Simulation summary

crystal, symmetry, system, theory, remark, result, measured
H3SCl, R3m, -, r2SCAN+D4, -, volume 13.5 Å^3/atom, -
TlBiOF2, Pm, -, r2SCAN, -, formation energy -1.80 eV/atom, -
GdLu₃S₆, No. 11, -, r2SCAN, the magnetic order is undecided, net magnetization 0.70 μB per atom, -
Li₄Pt₅O₁₂, No. 15, -, evGW0 from r2SCAN, -, smallest direct gap from eigenvalue self-consistent GW0 3.25 eV, -
MnSn₂O₆, No. 136, -, r2SCAN+U, -, largest atomic magnetic moment 2.66 Bohr magnetons; saturation magnetisation μ_0M_s 0.35 T; energy change from FM to the most stable non-FM ordering 3 meV per magnetic atom, -
KCuO, I4/mmm, -, r2SCAN, -, volume 19.6 Å^3/atom, volume 19.82 Å³/atom (diffraction)
SmRh₂Ge₂, No. 139, -, r2SCAN, -, mass density 9.37 g/cc; energy above the convex hull of competing phases -71 meV per atom; DOS at the Fermi level 0.52 per eV per atom, -
Ti₃NbC₄, No. 139, -, r2SCAN, -, volume 10.4 Å^3/atom, -
Co₂IO₆, No. 163, -, r2SCAN, -, mass density 6.08 g/cc; energy above the convex hull of competing phases 36 meV per atom; E_coh 3.88 eV/atom, -
beryllium carbonate (BeCO₃), No. 174, -, PBE, -, volume 20.4 Å^3/atom, -
LiAgBa₂Br₆, No. 12, -, BEEF-vdW, -, net magnetization 0.00 μB per atom, -
K2NiF4-type Sr₂CrO₄, -, element: Cr, PBEsol+U+V, -, average U value from linear response theory 7.07 eV; average metal–ligand intersite Hubbard V from linear response 1.51 eV; fraction of d character at the top of the valence band in PBEsol+U+V 2 %, -